Experiment gives MnPtSn (F-43m) a volume of 20.48 Å³/atom (diffraction). Within SevenNet-l3i5 (machine-learned potential), C1b MnPtSn is found to have a cell volume per atom of 20 A^3/atom.
Within DFT (r2SCAN), SrPd2SnP in No. 42 is found to have a unit-cell parameter a of 6.304 Å, a unit-cell edge length b of 6.314 Å, a lattice constant c of 10.37 Å, a ρ_calc of 7.241 g/cm3, a mean distance to the closest neighbouring atom of 2.668 Å and an avg. distance from P to its 5 NNs of 2.505 Å.
Within PET-OMat-S (machine-learned potential), BaYCo4P4(101) in No. 123 (7.0 Å film) is found to have a specific surface energy of 1.0 J m⁻².
Within TM, Mg4ZrTiO8 in No. 2 is found to have a harmonic mean of the directional hole effective masses of 0.942 m₀.
The (100) surface of Ca6GaAl in I4/mmm (10.5 Å film) was studied in DFT (r2SCAN), where its specific surface energy equals 0.6 J m⁻².
Measurements on undoped ZnS (β, F-43m) find a band gap of 3.54 eV (300 K). Within DFT (r2SCAN), Sc_Zn in cubic ZnS (1 in 27) (remark: doubtful: the moment doesn't fit the electron count, so bands are partly filled on this k-mesh) is found to have a calculated largest energy gap near the Fermi level of 2.721 eV and a calculated energy gap between occupied and unoccupied states of 0.000 eV.
Co2ZrGe2(100) in No. 139 (7.5 Å film) was studied in r²SCAN+rVV10, where its calculated E_g equals 0.0 eV.
Within DFT (r2SCAN), Pt_Ir in Ca2IrInN in No. 123 (1 in 6) is found to have an average DOS within approximately ±0.4 eV of the Fermi level of 0.446 states/eV per atom.
Within DFT (r2SCAN), a (010)-oriented slab of TiNiCu2 (about 8 Å thick (on the ordered crystal's own axes), with Pt for the outermost Cu) (remark: doubtful: the cells may differ in a second way, such as a distortion that only some of them made, so their differences needn't come from the stated change) is found to have an average DOS within approximately ±0.2 eV of the Fermi level of 0.681 states/eV per atom.
TaIr(110) in No. 123 (6.0 Å film) was studied in r²SCAN+SOC, where its average DOS within approximately ±0.2 eV of the Fermi level equals 1.255 states/eV per atom.
V_Al^{0} (next to 4 Ag, 9 Al and 1 Sr) in SrAg5Al7 in No. 8 (26-atom cell) was studied in hybrid DFT (HSE06), where its average DOS within approximately ±0.4 eV of the Fermi level equals 0.260 states/eV per atom.
V_Be^{0} in BeO in No. 176 (36-atom cell, Be-rich) was studied in DFT (r2SCAN), where its defect formation energy equals 9.3 eV.
Within DFT (PBEsol), V_Ca^{0} (6-fold site) in Ca2Zn2As3 in No. 2 (28-atom cell, from the pure elements) is found to have a defect formation energy of 3.5 eV.
Within DFT (PBEsol), the (001) surface of PbBrI in Pnma (10.6 Å film) is found to have an ionization potential (IP) of 6.4 eV.
Within DFT (r2SCAN), La substituting for Ba in BaO in P42/mnm (1 in 16) is found to have a unit-cell parameter a of 7.076 Å, a lattice constant c of 4.322 Å, an average distance from the impurity site to the 4 nearest atoms of 2.308 Å and a change in average atomic volume of -0.090 %.
Co substituting for Fe (13-fold site) in Fe2Si in P-62m (1 in 18) was studied in r²SCAN+rVV10, where its average DOS within approximately ±0.4 eV of the Fermi level equals 0.484 states/eV per atom, its spin polarization near the Fermi level equals -63.67 %, its total spin magnetic moment of the cell equals 37.45 μB and its maximum site-projected spin moment equals 2.594 μB.